Q: What does r2SCAN meta-GGA give for La3Y3Ta2O14 (lanthanum yttrium tantalum oxide) (No. 6)?
A: The V/N is 14 Å^3/atom.

Task: estimate the r2SCAN meta-GGA result for a neutral W(Al) center (site 6 of 7) in W-Al compound WAl4 (No. 1) (30-site supercell).
Answer: mean outward relaxation of the nearest neighbours around the defect -0.020 Å and maximum host-atom displacement 0.182 Å

Q: What does DFT (PBEsol) give for a neutral V(Fe) center in marcasite FeS2 (No. 58) (24-atom supercell, Fe-rich conditions)?
A: The E_f is 3.3 eV.

Task: estimate the rev-vdW-DF2 result for a neutral V(C) center (site 1 of 2) in ordered Ge0.5Si4.5C (No. 1) (24-atom supercell, referenced to the pure elements) (remark: doubtful: it includes the strain energy of another functional's geometry).
Answer: E_f 0.1 eV

Q: What does DFT-LDA give for NaTh3 (Pm-3m) (remark: doubtful)?
A: The electronic density of states near the Fermi level (within about 0.4 eV) is 1.482 states/eV per atom.

When bulk Si (4-layer polytype, P63/mmc) is measured, the band gap is 1.2 eV (optical transmission).
Q: What does DFT (PBEsol) give for a hexagonal diamond Si(0001) slab (15.9 Å slab, dangling bonds saturated with H)?
A: The calculated VBM–CBM gap is 0.6 eV.

Q: What does DFT (PBE) give for a Se(N) center (next to 3 Hf and 3 Ti) in HfTi2N3 (hafnium titanium nitride) (No. 164) (8.33% Se substitution)?
A: The electronic density of states near the Fermi level (within about 0.4 eV) is 0.410 states/eV per atom.

Task: estimate the DFT (PBEsol) result for an ordered Sn0.5Si0.5O2(100) slab (No. 31) (film 7.4 angstroms in thickness).
Answer: calculated lowest direct band-gap energy E_dir 0.568 eV

Task: estimate the DFT (PBEsol) result for the (010) face of Li4AlTaO6 (lithium aluminum tantalum oxide) (No. 38) (film 15.5 angstroms in thickness).
Answer: calculated lowest direct band-gap energy E_dir 3.471 eV

Task: estimate the HSE06@PBE result for an Al2CO(11-20) slab (No. 187) (film 6.9 angstroms in thickness).
Answer: ionisation energy 5.9 eV

Experimentally, MoS2 (P63/mmc) has an electron affinity of 4 eV.
Task: estimate the DFT-LDA result for a nanosheet of 3R-MoS2 (No. 160) (2 ML) (remark: doubtful).
Answer: electron affinity 4.3 eV

Q: What does DFT (PBEsol) give for Sn5GeN8 (Pm) (remark: doubtful: the gap is so narrow that the bands may be inverted)?
A: The directionally averaged hole effective mass (harmonic mean) is 2.148 mₑ.

Q: What does DFT (PBEsol) give for a neutral V(Ti) center (site 1 of 2) in BaSr2Ti3O9 (barium strontium titanium oxide) (No. 123) (30-site supercell) (remark: doubtful: the moment doesn't fit the electron count, so bands are partly filled on this k-mesh)?
A: The total spin magnetic moment of the cell is 1.333 μ_B and the largest atomic spin magnetic moment is 0.242 μ_B.

Task: estimate the PET-OMAD-S (machine-learned potential) result for a Ta(Re) center in Li2IrReO6 (lithium iridium rhenium oxide) (No. 146) (substitution level 1/4).
Answer: substitution energy -3.6 eV

Task: estimate the optB88-vdW result for the Pt-In compound Pt3In7 (No. 229) (remark: doubtful).
Answer: electronic density of states near the Fermi level (within about 0.4 eV) 0.292 states/eV per atom

Task: estimate the revPBE result for the (11-20) surface of CaFCl (P63/mmc) (3.9 Å film).
Answer: calculated lowest direct band-gap energy E_dir 5.559 eV